HSE03 predicts that AlPbMn<sub>2</sub> (P4/mmm, No. 123) (on the lattice of Mn2GaAl) has a net spin moment of 1.55 μB per atom.

PET-OMat-S (machine-learned potential) gives PdBr<sub>2</sub> (palladium bromide) (Pa-3, No. 205) a volume per atom of 23.3 Å³/atom. Experimentally, PdBr2 (C2/c) has a volume of 27.39 Å³/atom (diffraction).

HSE06 predicts that CuNb2Sb3 (P-4m2) has a volume per atom of 19.5 Å³/atom.

SCAN gives ordered Sn<sub>0.25</sub>Ge<sub>0.75</sub>S<sub>0.25</sub>Se<sub>0.75</sub> (I4mm, No. 107) a hole conductivity effective mass (directional harmonic mean) of 1.219 m₀.

MS-B86bl gives SnIrFeMg (F-43m, No. 216) an E<sub>form</sub> of -0.08 eV per atom.

MACE-MPA-0 (machine-learned potential) predicts that Sr3Ru2O7 (I4/mmm) (-1.6% biaxial strain in the (001) plane) has a volume per atom of 13.3 Å³/atom. Measurements on unstrained Sr3Ru2O7 (I4/mmm) find a volume of 12.96 Å³/atom (diffraction).

MACE-MPA-0+D3(BJ) (machine-learned potential) gives Au<sub>3</sub>ScO<sub>6</sub> (P-1, No. 2) (remark: doubtful) a wavenumber of the lowest-lying optical phonon at the Brillouin zone centre (negative if imaginary) of 67.13 cm^-1.

r2SCAN+rVV10+SOC gives GaSnMo<sub>6</sub> (P4/mmm, No. 123) a volume per atom of 15.8 Å³/atom.